[LDA] Ta5Fe in P4/mmm, ε_biax = -2.4% in the (100) plane: density of states N(E) averaged over approximately E_F ± 0.2 eV = 0.891 states/eV per atom, near-E_F spin polarization = 1.41 %, maximum local spin moment = 0.259 μ_B
[r²SCAN] Ca2AuAs in Fm-3m (remark: without LO-TO splitting): highest-frequency Γ mode without LO–TO splitting = 192 cm^-1
[TM] Cs2LiInCl6 in P-3m1: volume per atom = 27 Å^3/atom; vs lab value: Cs2LiInCl6 (R-3m): volume 28.02 Å³/atom (diffraction)
[HSE03] ScO2 (scandium dioxide) in P-1, +2% strain applied along the [001] axis: calculated band gap = 0.0 eV
[MS-PBEl] In3AuP4 in I-42m: calculated band gap = 0.0 eV
[GGA-PBEsol] BAl3Sb4 in R3m, under an applied pressure of 0.5 GPa: volume per atom = 26 Å^3/atom
[rev-vdW-DF2] Sr3STe2 in I4/mmm: m_h* (harmonic average over directions) = 0.352 m_0
[r²SCAN] In4NAs3 in R3m, ε_biax = -1.6% in the (0001) plane: unit-cell parameter a = 4.062 Å, c = 41.16 Å, ρ = 5.912 g/cm3, ⟨d_NN⟩ = 2.447 Å, shortest As–neighbor distance in the first coordination shell = 2.565 Å, maximum first-shell bond length around arsenic = 2.643 Å
[vdW-DF-cx] La3YO8 in Cm: conduction-band effective mass = 0.72 m_0
[PBEsol+SOC] CoCuPt8 in Cmmm: density of states N(E) averaged over approximately E_F ± 0.2 eV = 1.499 states/eV per atom, maximum local spin moment = 1.874 μ_B, largest absolute orbital contribution to an atom's magnetic moment = 0.084 μ_B
[TM] rhombohedral potassium niobium oxide, -1.5% strain applied along the [1-100] axis: calculated band gap = 2.2 eV
[HSE] SbRuO3 in R3c (remark: doubtful: it relaxed to a cell whose proportions differ from the given one's by over 8%): calculated band gap = 0.0 eV
[v2-sregTM] HfPd5 in Cmmm: density of states N(E) averaged over approximately E_F ± 0.2 eV = 0.397 states/eV per atom
[PET-OMat-S (machine-learned potential)] TaPt in P4/mmm: second-order elastic constant C44 = 148.4 GPa, ν_VRH = 0.279, isotropic aggregate V_P = 4.570 km/s, v_t (polycrystal) = 2.531 km/s, Debye temperature from elastic constants = 330.4 K
[r2SCAN+rVV10] ZrTiMo in P3m1: formation enthalpy = 0.0 eV/atom
[HSE] Ir6Cu3Mg2Zn in Cmm2: density of states N(E) averaged over approximately E_F ± 0.4 eV = 0.508 states/eV per atom, ΔE_mix vs. P4mm Ir2CuZn and P4mm Ir2CuMg = -10.40 meV/atom
[LDA] ZnV2O4 in Fd-3m (remark: not the ground state): density of states N(E) averaged over approximately E_F ± 0.4 eV = 0.679 states/eV per atom, near-E_F spin polarization = 73.86 %, maximum local spin moment = 1.938 μ_B; vs lab value: ordered moment 0.8 μB (for V)
[optB88-vdW] MnF3 (manganese trifluoride) in Pm-3m: net spin moment = 1.0 μ_B/atom
[r2SCAN+D3(BJ)] Ba2SnOS3 in Immm: conduction-band effective mass = 0.34 m_0
[r²SCAN] La3Ge in I4/mmm: volume per atom = 29 Å^3/atom
[PBEsol+SOC] ordered Sn0.25Ge1.75C in P3m1, +0.5% strain applied along the [11-20] axis: density of states N(E) averaged over approximately E_F ± 0.4 eV = 0.156 states/eV per atom
[HSEsol] K3TaSe3S in Cm: lowest zone-center optical phonon frequency (negative if imaginary) = 44.49 cm^-1
[GGA-PBEsol] L12 TiIr3: B_0 = 328 GPa
[SevenNet-l3i5 (machine-learned potential)] Sc2TaPt3 in Immm: volume per atom = 19 Å^3/atom
[MS-B86bl] AgSn2 in Fm-3m: volume per atom = 25 Å^3/atom
[HSE] CsLaSeTe in R3m: calculated band gap = 2.4 eV
[TPSS] CsY2TlSe4 in P-6m2, +1% strain applied along the [0001] axis: strain energy = 0.540 meV/atom, uniaxial stress (tension positive) = 0.600 GPa
[BLYP] Ag2CdGeTe4 in I-4 (remark: doubtful: it includes the strain energy of another functional's geometry): formation enthalpy = -0.2 eV/atom
[HSE] La2SnSe in P4/mmm: second-order elastic constant C13 = 17.11 GPa, second-order elastic constant C33 = 148.8 GPa, second-order elastic constant C44 = 23.61 GPa, ν_VRH = 0.261, isotropic aggregate V_P = 4.060 km/s, v_t (polycrystal) = 2.310 km/s
[r²SCAN] BaAl2O4 (barium monoaluminate) in I41/a: formation enthalpy = -2.9 eV/atom; vs lab value: BaAl2O4 (P63): formation enthalpy -2324 kJ/mol (298 K, Kubaschewski's thermochemical tables)
[r²SCAN] Ga4AlAs4N in P1: formation enthalpy = -0.5 eV/atom
[rVV10] SnPt2Se6 in C2/m: Hill-averaged shear modulus G_H = 20.16 GPa, VRH Young's modulus = 52.25 GPa, ν_VRH = 0.296